r2SCAN predicts that a 2D form of PdNb₂S₆ has an electronic density of states near the Fermi level (within about 0.2 eV) of 0.135 states/eV per atom. PBEsol gives LaAlTiO₅ [C2/c] a volume per atom of 12.4 Å³/atom. HSE06 predicts that Ni₆Au₂SnPb₁₁ [Pm] has a volume per atom of 22.2 Å³/atom. GW (G₀W₀@PBE) predicts that GaAl₂P₃ [P3m1] (-0.8% uniaxial strain parallel to [0001]) has a calculated minimum direct band gap of 2.865 eV. r2SCAN+rVV10 predicts that IrCu₅ [R32] has a volume per atom of 11.9 Å³/atom. r2SCAN gives Ti₂Ta₂Nb₂C₃ [C2/m] a volume per atom of 13.7 Å³/atom. PET-MAD-S 1.6 (machine-learned potential) gives ZnN₆ [C2] (under 6 GPa) a volume per atom of 11.2 Å³/atom. BEEF-vdW gives Mg₂ScN [R3̄m] (remark: without LO-TO splitting) a highest Γ-point phonon frequency of 466 cm^-1. HSE06 predicts that RbKNb₂O₆ [Amm2] has a volume per atom of 13.4 Å³/atom. CHGNet 0.3.0 (machine-learned potential) gives LaRuSbO6 [P312] (remark: without LO-TO splitting) a highest Γ-point phonon frequency of 547 cm^-1. MACE-MPA-0 (machine-learned potential) predicts that A15 niobium has a volume per atom of 18.8 Å³/atom. In experiments on Nb (Im-3m), the volume is 17.98 Å³/atom (diffraction). PBEsol predicts that Sc₂SbSe [R3̄m] has a single-crystal elastic constant C13 of 61.53 GPa, a single-crystal elastic constant C33 of 122.8 GPa, a single-crystal elastic constant C44 of 66.56 GPa, a ν_VRH of 0.257, a longitudinal wave velocity of the polycrystalline aggregate of 5.060 km s⁻¹ and a shear sound speed (polycrystalline) of 2.892 km s⁻¹.